Computed values

DFT-PBEsol predicts that BiLa₃Se₂ (space group P-3m1) (+0.5% biaxial strain parallel to (0001)) has a computed band gap of 0.00 eV. HSE03+SOC predicts that ZrPtS4 (space group C2/m) has a computed band gap of 1.68 eV. SCAN0 predicts that C₄H₄GaI₃N₂ (space group P-1) (at p = 6 GPa) has a computed band gap of 3.77 eV. DD-r2SCANH gives O₃SnZr (space group Amm2) (+1% (010) biaxial strain, out-of-plane dimension fixed) a computed band gap of 3.40 eV. HSE06+D3 predicts that C₂H₇N₃O₂ (space group P-1) (-2.4% biaxial strain parallel to (010)) has a computed band gap of 5.10 eV. LDA+SOC predicts that UPt2P2 (space group P4/nmm) has a computed band gap of 0.00 eV. N12 gives CaLa₂Mg₃Ni₄ (space group C222) (at the lattice parameters of CaMg₃La₂Pt₄) a computed band gap of 0.00 eV. LDA+U gives CoCl₂ (cobalt chloride) (space group P-3m1) a computed band gap of 2.99 eV. As measured, CoCl2 (R-3m) has an optical gap of 3.35 eV (single crystal, charge-transfer absorption edge).